Calculations on Zn2C (Fm-3m) with SevenNet-l3i5 (machine-learned potential) yield a bulk modulus K of 138 GPa.

With PBEsol, we obtain for tetragonal K2Na2PoTe (#129) (m/n superlattice, m = 2, n = 2) a bulk modulus K of 17 GPa.

Calculations on Cd4CoCu3 (P4/mmm) with r2SCAN (remark: doubtful) yield a bulk modulus K of 100 GPa.

With PET-OMat-S (machine-learned potential), we obtain for orthorhombic AgSbSe (#62) a bulk modulus K of 36 GPa.

Calculations on HfTiV4Mo2N4 (Pmn21) (2 + 2 superlattice) with PET-OMAD-S (machine-learned potential) yield a bulk modulus K of 180 GPa.

Calculations on orthorhombic CrFePt6 (#51) (m/n superlattice, m = 2, n = 2) with PET-OMat-S (machine-learned potential) yield a bulk modulus K of 183 GPa.

With r2SCAN, we obtain for zinc-blende ScN (F-43m) a bulk modulus K of 148 GPa. In the lab, ScN (Fm-3m) shows a bulk modulus of 221 GPa (powder, synchrotron XRD in a diamond anvil cell to 53.9 GPa).

Calculations on hexagonal Co10CuPd (#187) (m/n superlattice, m = 1, n = 1) with SevenNet-l3i5 (machine-learned potential) yield a bulk modulus K of 184 GPa.

Calculations on tetragonal Mg2Cd2CoCu3 (#99) (m/n superlattice, m = 1, n = 1) with LDA yield a bulk modulus K of 109 GPa.

With SevenNet-0 (machine-learned potential), we obtain for tetragonal RhIn2 (#123) a bulk modulus K of 91 GPa.

Calculations on MoPdPt (Cmmm) (1 + 1 superlattice) with PBEsol yield a bulk modulus K of 259 GPa.

With SevenNet-0 (machine-learned potential), we obtain for Pb3SnTe4 (C2/m) a bulk modulus K of 39 GPa.

Calculations on NiAs-type AlP (P63/mmc) with r2SCAN yield a bulk modulus K of 114 GPa. As measured, AlP (F-43m) has a bulk modulus of 95 GPa.

With LDA, we obtain for trigonal MoWO6 (#143) (m/n superlattice, m = 1, n = 1) a bulk modulus K of 111 GPa.

Calculations on monoclinic TiIr2 (#12) with PBEsol yield a bulk modulus K of 293 GPa.

With PET-OMat-S (machine-learned potential), we obtain for monoclinic U2CuNiP4 (#11) (m/n superlattice, m = 2, n = 2) a bulk modulus K of 127 GPa.

Calculations on monoclinic Cs2AuCuTeSe (#12) (m/n superlattice, m = 2, n = 2) with PBEsol yield a bulk modulus K of 14 GPa.

Calculations on tetragonal Ca2Pb2AsP (#99) with LDA yield a bulk modulus K of 48 GPa.

With MACE-MPA-0 (machine-learned potential), we obtain for tetragonal MnFeNi4GaSi (#123) (m/n superlattice, m = 1, n = 1) a bulk modulus K of 169 GPa.

With PET-MAD-S 1.6 (machine-learned potential), we obtain for monoclinic HfZrTi2N4 (#10) a bulk modulus K of 231 GPa.

Calculations on SrCdBiH (P4/nmm) with PET-OMAD-S (machine-learned potential) yield a bulk modulus K of 37 GPa.

With MACE-MPA-0 (machine-learned potential), we obtain for orthorhombic Co3Ni3Cu2 (#31) (m/n superlattice, m = 2, n = 2) a bulk modulus K of 177 GPa.

With PBEsol, we obtain for tetragonal LaWN2 (#123) a bulk modulus K of 204 GPa.

Calculations on Cu6InSn (P4/nmm) (2 + 2 superlattice) with PET-OMAD-S (machine-learned potential) yield a bulk modulus K of 117 GPa.